Calculated properties

Task: estimate the DFT (PBE) result for SrGe2 in P-3m1.
Answer: average volume per atom 26.0 Å^3/atom
In experiments on it, the volume is 25.11 Å³/atom (diffraction).

Q: What does r²SCAN-L give for tetragonal gold(I) iodide in P42/ncm?
A: The unit-cell edge length a is 4.451 Å and the cell parameter along the c axis is 14.264 Å.
In experiments on it, a = 4.35, c = 13.73 Å (tetragonal, powder).

Task: estimate the PET-OMat (a learned potential that was trained on PBE), at its own relaxed structure and not DFT's result for Ti2Ga in P63/mmc.
Answer: average volume per atom 16.2 Å^3/atom
Measurements on it find a volume of 16.15 Å³/atom (diffraction).

Q: What does vdW-DF-cx give for 1T-HfTe2 in P-3m1?
A: The unit-cell edge length a is 3.891 Å and the cell parameter along the c axis is 6.610 Å.
As measured, it has a = 3.95, c = 6.69 Å (1T).

Q: What does PBE+D3 give for monoclinic osmium digermanide in C2/m?
A: The heat of formation is -0.13 eV per atom.

Task: estimate the DFT (PBEsol) result for calcite-type vanadium borate.
Answer: unit-cell edge length a 4.597 Å and cell parameter along the c axis 14.387 Å
Experimentally, it has a = 4.573, c = 14.32 Å (diffraction).

Q: What does HSE06 hybrid DFT give for Zn4Si2O7(OH)2·H2O in Imm2?
A: The average volume per atom is 11.7 Å^3/atom.
Experimentally, it has a volume of 11.46 Å³/atom (70 K, diffraction).

Q: What does optB86b-vdW give for B1 sodium hydride?
A: The heat of formation is -0.27 eV per atom.
As measured, it has a formation enthalpy of -56.3 kJ/mol (at 298 K, from a table of selected values).

Q: What does AM05 give for tetragonal LaAuSb2 in P4/nmm?
A: The unit-cell edge length a is 4.421 Å and the cell parameter along the c axis is 10.344 Å.
In experiments on it, a = 4.436, c = 10.432 Å (diffraction).

Task: estimate the DFT (PBEsol) result for rocksalt rubidium iodide.
Answer: elastic constant C33 27.4 GPa, elastic constant C44 2.8 GPa and elastic constant C66 2.8 GPa
Experimentally, RbI (Fm-3m) has a C44 of 2.8 GPa (295 K).

Task: estimate the HSE06+D3 result for hexagonal RbSc(SeO3)2 in P63mc.
Answer: calculated E_g^dir 5.94 eV
When it is measured, the optical gap is 4.9 eV (298 K, UV-vis diffuse reflectance).

Q: What does r²SCAN+rVV10 give for α-CdSO4 in Pmn21?
A: The binding energy per atom relative to free atoms is 4.22 eV per atom.